* tungstenite (S2W) (space group P6_3/mmc), freestanding sheet, 2 layers: rev-vdW-DF2 electron affinity 4.16 eV [measured: S2W (R3m): electron affinity 3.62 eV (film, 1 layer, inverse photoemission with UPS)]
* Al2NP (space group R-3m), neutral V_Al, 28-atom cell: TPSS density of states within about 0.4 eV of the Fermi level 0.129 states/eV per atom
* CSi (space group R-3m), (11-20) face, 9.3 Å film: Tersoff (force field) surface energy 2.30 J/m² [measured: CSi (hexagonal, P63mc): mean surface energy 3 J/m²]
* SiGe7 (space group R3): GFN1-xTB (tight binding) density of states within about 0.4 eV of the Fermi level 0.137 states/eV per atom, energy of mixing from Ge and Si in the R-3 structure -24.97 meV/atom
* Cd2HgSeTe2 (space group P3m1), (11-20) face, 9.0 Å film: r2SCAN (remark: doubtful: it includes the strain energy of another functional's geometry) surface energy 0.21 J/m²
* MoNTi (space group I4_1md), (110) face, 4.4 Å film: SCAN (remark: doubtful: it includes the strain energy of another functional's geometry) surface energy 2.90 J/m²
* ordered GaP0.25As0.75 (space group R3m), (11-20) face, 8.0 Å film: PBE surface energy 0.57 J/m²
* BCuS2 (space group I-42d), I_S, 1 in 16: MS2 (remark: doubtful: it includes the strain energy of another functional's geometry) substitution energy 3.44 eV
* CGe4Si (space group P3m1), neutral Si_C, 24-atom cell, from the pure elements: PBE defect formation energy -1.95 eV
* In (space group I4/mmm), (001) face, 9.1 Å film: PBEsol (remark: doubtful) density of states within about 0.2 eV of the Fermi level 0.581 states/eV per atom
* W4Cr (space group R-3m), (0001) surface, 4.5 Å film: PBE work function 3.86 eV
* FeCoB2 (space group Pmn21), neutral Co-on-B antisite (site 2 of 2), 32-atom cell: PBE density of states within about 0.4 eV of the Fermi level 0.717 states/eV per atom, spin polarisation near the Fermi level -39.12 %, net spin moment of the cell 12.31 μB, largest spin moment on one atom 1.551 μB
* gamma-Ba4O9Ta2 (space group P6_3/m), Sr_Ba (site 3 of 3), 1 in 8: PBE0@PBE computed widest gap near the Fermi level 6.648 eV, computed gap between filled and empty levels 6.648 eV
* Al2GaIn3P6 (space group P1): r2SCAN volume 22.9 Å³ per atom
* InN (space group F-43m), (110) surface, 3.6 Å film: PBE electron affinity 4.31 eV [measured: InN (P63mc): electron affinity 5.8 eV]
* MoPBr (space group P63mc), sheet, 3 layers: PBE+D3(BJ) mean distance to the nearest neighbour 2.494 Å, height between the outermost atoms 15.80 Å, mean spacing of the layers 6.188 Å
* BeCoGeNi (space group F-43m): PBEsol volume 10.3 Å³ per atom
* TiMoN2O2 (space group C2/m), (001) surface, 12.6 Å film: MACE-MPA-0 (machine-learned potential) surface energy 0.23 J/m²
* O2Ti-II, (100) face, 6.8 Å film: PBEsol surface energy 1.28 J/m² [measured: O2Ti (rutile, P42/mnm): mean surface energy 2.2 J/m² (calorimetry)]
* orthorhombic tridymite (O2Si) (space group C222_1), (110) face, 13.2 Å film: HSE06@PBE computed smallest direct gap 3.503 eV [measured: bulk O2Si (P42/mnm): optical gap 8.75 eV (single crystal, 290 K, optical absorption threshold)]
* CoHfSi (space group F-43m): PET-OMat-S (machine-learned potential) bulk modulus 144 GPa
* D022 NbPd3 (space group I4/mmm), (100) face, 5.8 Å film: r2SCAN (remark: doubtful: it includes the strain energy of another functional's geometry) surface energy 2.26 J/m²
* STeW (space group P6_3mc), freestanding sheet, 3 layers: vdW-DF-cx (remark: doubtful) work function 3.23 eV
* Hf2KLaO6 (space group I-42m): PBEsol lattice constant a 5.688 Å, lattice constant c 8.323 Å
* Pb5S3SeTe (space group R3m): PBEsol volume 27.6 Å³ per atom
* ilmenite-type MgO3Ti, (0001) face, 13.9 Å film: HSEsol computed band gap 5.25 eV [measured: bulk MgO3Ti (R-3): band gap 3.7 eV (298 K)]
* Au4CaO8Sr (space group I-4): PBEsol lattice constant a 6.079 Å, lattice constant c 10.10 Å
* AuGeSc (space group P4/nmm), (100) face, 7.1 Å film: PBE mean distance to the nearest neighbour 2.722 Å, distance between the film's outermost nuclei 4.992 Å, shortest distance between two atoms 2.656 Å
* ordered Sn0.25Si0.75 (space group R3m), As_Sn, 14.3% As: r2SCAN lattice constant a 4.006 Å, lattice constant c 19.84 Å, mean distance from the doped site to its 4 nearest neighbours 2.426 Å, change in volume per atom -2.183 %
* Bi2S3Sb2Se3 (space group Pm): r2SCAN+rVV10 (remark: doubtful: it includes the strain energy of another functional's geometry) energy of formation -0.38 eV per atom
* Hf2Ti2CN3 (space group R-3m), (11-20) surface, 6.3 Å film: r2SCAN work function 3.46 eV
* Pt2AgZn (space group P4/mmm), (110) surface, 6.1 Å film: PBEsol density of states within about 0.2 eV of the Fermi level 0.576 states/eV per atom